Calculated properties

At the HSE06+D3(BJ) level, a v<sub>Ti</sub><sup>0</sup> center in Hf<sub>2</sub>ZrTi<sub>2</sub>S<sub>10</sub> (#164) (45-atom cell) shows a calculated widest band gap in the vicinity of the Fermi level of 1.202 eV and a calculated electronic gap between occupied and empty levels of 1.202 eV. Experiment gives GeS2 (phase not stated) a band gap of 3.4 eV. At the r²SCAN+D3(BJ)-ATM level, GeS<sub>2</sub> (#122) shows a calculated widest band gap in the vicinity of the Fermi level of 2.881 eV and a calculated electronic gap between occupied and empty levels of 2.881 eV. When GaP0.75As0.25 (alloy, F-43m) is measured, the band gap is 2.12 eV (300 K, indirect, single-crystal epitaxial film, optical measurement). At the LDA level, Ga4P3As (Pm) shows a calculated widest band gap in the vicinity of the Fermi level of 1.214 eV and a calculated electronic gap between occupied and empty levels of 1.214 eV. Experiment gives undoped MoO3 (orthorhombic alpha-MoO3, Pnma) a band gap of 3.2 eV. According to revPBE0, a Mn<sub>Mo</sub> center in alpha-MoO<sub>3</sub> (#62) (25% Mn) has a calculated widest band gap in the vicinity of the Fermi level of 2.396 eV, a calculated electronic gap between occupied and empty levels of 2.396 eV, a total spin magnetic moment of the cell of 1 Bohr magnetons and a largest local magnetic moment (spin contribution) of 1.325 Bohr magnetons. According to LAK, Zn<sub>4</sub>O<sub>3</sub>S (#121) has a calculated widest band gap in the vicinity of the Fermi level of 1.624 eV and a calculated electronic gap between occupied and empty levels of 1.624 eV. According to DD-PBE0, a S<sub>O</sub> center (site 1 of 4) in CaZn<sub>7</sub>O<sub>8</sub> (#156) (6.25% S) has a calculated widest band gap in the vicinity of the Fermi level of 2.589 eV and a calculated electronic gap between occupied and empty levels of 2.589 eV. According to r²SCANh, Ga5Al3P3As5 (P3m1) has a calculated widest band gap in the vicinity of the Fermi level of 1.794 eV and a calculated electronic gap between occupied and empty levels of 1.794 eV. At the SOGGA11 level, ZnSiN<sub>2</sub> (#122) shows a calculated widest band gap in the vicinity of the Fermi level of 3.091 eV and a calculated electronic gap between occupied and empty levels of 3.091 eV. At the PBEsol level, a H<sub>O</sub> center (3-fold site) in Ba<sub>3</sub>WO<sub>6</sub> (#12) (1 in 24) shows a calculated widest band gap in the vicinity of the Fermi level of 2.748 eV and a calculated electronic gap between occupied and empty levels of 0.000 eV. According to r²SCANh, Cs substituting for Rb in Rb2NiF5 (P4/mmm) (1 in 8) has a calculated widest band gap in the vicinity of the Fermi level of 1.932 eV, a calculated electronic gap between occupied and empty levels of 1.932 eV, a total spin magnetic moment of the cell of 4 Bohr magnetons and a largest local magnetic moment (spin contribution) of 0.943 Bohr magnetons. In experiments on undoped NiMoO4 (C2/m), the optical gap is 2.81 eV (powder, UV-Vis diffuse reflectance). At the HSE06 level, a Na<sub>Mo</sub> center (site 2 of 2) in α-NiMoO<sub>4</sub> (1 in 4) shows a calculated widest band gap in the vicinity of the Fermi level of 2.290 eV, a calculated electronic gap between occupied and empty levels of 2.290 eV, a total spin magnetic moment of the cell of 7 Bohr magnetons and a largest local magnetic moment (spin contribution) of 1.739 Bohr magnetons. At the HISS level, a Cd<sub>Sc</sub> center (site 1 of 2) in MgSc<sub>2</sub>SnN<sub>4</sub> (#25) (1 in 8) shows a calculated widest band gap in the vicinity of the Fermi level of 1.140 eV, a calculated electronic gap between occupied and empty levels of 1.105 eV, a total spin magnetic moment of the cell of 1 Bohr magnetons and a largest local magnetic moment (spin contribution) of 0.572 Bohr magnetons.